* CsCl-type CsI (space group Pm-3m): rev-vdW-DF2 elastic constant C33 25.5 GPa, elastic constant C44 8.3 GPa, elastic constant C66 8.3 GPa; vs observed: C44 = 6.29 GPa (CsCl type, single crystal, 298 K)
* kesterite-type copper zinc germanium selenide: r2SCAN formation energy -0.4 eV per atom
* diamond-cubic Ge (space group Fd-3m): vdW-DF-cx (remark: the same as without the splitting, since it has no polar mode) highest phonon at Γ with LO-TO splitting 286 cm⁻¹; vs observed: zone-centre LO phonon = 9.12 THz (diamond)
* tetragonal manganese distannide (space group I4/mcm, #140): vdW-DF2 spin moment of Mn 3.22 μB; vs observed: ordered moment = 2.33 μB (for Mn, neutron diffraction)